Calculated properties

GGA-PBEsol predicts that orthorhombic Ga3Al3P4Sb2 (Pmm2, orthorhombic) has a lowest optical phonon frequency at Γ (imaginary shown as negative) of 49.63 1/cm.
HSE gives rhombohedral Sc2In2AlN5 (R-3m, rhombohedral) a volume of 11.2 Å^3/atom.
GGA-PBEsol predicts that orthorhombic Rb3KI4 (Cmmm, orthorhombic) (-1% biaxial strain in the (001) plane) has a volume of 46.6 Å^3/atom.
HSE predicts that orthorhombic Pb3Ge2Si (Imm2, orthorhombic) (on the lattice of Sn3Ge2Si) has a theoretical band gap E_g of 0.00 eV.
r²SCAN gives rhombohedral CuGePSe (R3m, rhombohedral) a cell length a of 3.847 Å, a lattice parameter c of 19.05 Å, a D_calc of 5.023 g/cc and a mean nearest-neighbor separation of 2.279 Å.
PET-OMat-S (machine-learned potential) predicts that CuHg2BS4 (I-4) (+0.75% uniaxial strain along [100]) has a lowest optical phonon frequency at Γ (imaginary shown as negative) of 35.95 1/cm.
GGA-PBEsol predicts that rhombohedral Pb4Hg3S6Se (R3m, rhombohedral) (at 1 GPa) (remark: without LO-TO splitting) has an ω_max(Γ) of 278 1/cm.
r²SCAN predicts that tetragonal NbTiSi (I4/mmm, tetragonal) (remark: without LO-TO splitting) has an ω_max(Γ) of 401 1/cm.
HISS predicts that monoclinic NbV2Ga3 (C2/m, monoclinic) has a theoretical band gap E_g of 0.00 eV.
DD-RSH-CAM gives LiRuF6 (P312) (+2.4% biaxial strain in the (0001) plane, other dimensions held) a magnetic moment of 0.38 Bohr magnetons per atom.
HSE gives tetragonal La2Mn2O3Te2 (I4/mmm, tetragonal) a volume of 20.1 Å^3/atom.
r²SCAN predicts that rhombohedral tantalum arsenide (R3m, rhombohedral) has a volume of 17.6 Å^3/atom.
SOGGA predicts that cubic barium aluminum niobate (Fm-3m, cubic) has a theoretical band gap E_g of 3.08 eV.
GAM gives SC16 gallium(III) arsenide (remark: without LO-TO splitting) an ω_max(Γ) of 233 1/cm. When GaAs (F-43m) is measured, the highest zone-centre phonon is 269.1 cm⁻¹ (polycrystal, 295 K, micro-Raman).
SCAN predicts that rhombohedral NaMoCl6 (R-3, rhombohedral) has a magnetic moment of 0.12 Bohr magnetons per atom.
WC predicts that tetragonal Au5Sn2 (P4/mmm, tetragonal) (remark: doubtful: it includes the strain energy of another functional's geometry) has a formation energy per atom of 0.02 eV per atom.
r²SCAN+D4 predicts that trigonal MgZn3SSe3 (P3m1, trigonal) has a volume of 22.5 Å^3/atom.
r²SCAN+rVV10 predicts that monoclinic ZrTi2SSe5 (Cm, monoclinic) has a formation energy per atom of -1.43 eV per atom.
M06-SX predicts that B2 PdIn (+2% biaxial strain in the (111) plane) has a volume of 18.1 Å^3/atom.
r²SCAN gives orthorhombic GaInNAs (Pmn2_1, orthorhombic) (-3% biaxial strain in the (001) plane, other dimensions held) a lowest optical phonon frequency at Γ (imaginary shown as negative) of 68.90 1/cm.
BEEF-vdW gives tetragonal Hf2WPd (P4/mmm, tetragonal) (+4.5% uniaxial strain along [110]) a near-Fermi-level density of states (DOS, window half-width ≈ 0.2 eV) of 0.753 states/eV per atom, a Fermi-surface average of v_F of 3.885 10⁵ m/s, an E(ε) − E(0) of 20.64 meV/atom and a stress along the uniaxial loading direction (positive for tension) of 7.626 GPa.
vdW-DF2 predicts that tetragonal Li2ZnSiS4 (I-42m, tetragonal) has an effective mass of electrons of 0.27 m0.
PET-OMat-S (machine-learned potential) predicts that tetragonal MoNb2Ru3 (P4/mmm, tetragonal) has a G_Hill of 55.33 GPa, a Hill-averaged Young's modulus of 153.9 GPa, an elastic stiffness coefficient c11 of 324.2 GPa, an elastic stiffness coefficient c12 of 175.3 GPa, an elastic stiffness coefficient c13 of 193.9 GPa and an elastic stiffness coefficient c33 of 331.8 GPa.
r²SCAN gives cubic NiAl2 (Fm-3m, cubic) a near-Fermi-level density of states (DOS, window half-width ≈ 0.2 eV) of 0.419 states/eV per atom and a Fermi-surface average of v_F of 9.189 10⁵ m/s.
PET-OMat-S (machine-learned potential) gives Ga4PAs2Sb (I-42m) a bulk modulus B of 58 GPa.
vdW-DF2 gives orthorhombic La4CuIn3 (Pmm2, orthorhombic) (+1% uniaxial strain along [010]) a volume of 33.7 Å^3/atom.
GGA-PBEsol predicts that orthorhombic RuNiCu2Al4 (Pmmm, orthorhombic) has a formation energy per atom of -0.48 eV per atom.
HSE gives tetragonal Mg3Zn2O5 (I4/mmm, tetragonal) (+1.8% shear strain between [001] and [100]) a theoretical band gap E_g of 4.01 eV.
PET-OMat-S (machine-learned potential) gives tetragonal ScAuAg2 (I4/mmm, tetragonal) a formation energy per atom of -0.38 eV per atom.
MACE-MPA-0 (machine-learned potential) predicts that orthorhombic WRu2Ir (Cmcm, orthorhombic) has a formation energy per atom of -0.23 eV per atom.
PET-OMat-S (machine-learned potential) gives rhombohedral BaPt4O8 (R-3m, rhombohedral) a lowest optical phonon frequency at Γ (imaginary shown as negative) of -315.4 1/cm.
PBEsol+DMFT gives trigonal Ta2Mo3C2N3 (P3m1, trigonal) a largest local d moment surviving at long times in the paramagnet of 0.085 μB, a max. d-shell μ_inst of 1.706 μB and a quasi-particle mass in units of the bare band mass of 1.070.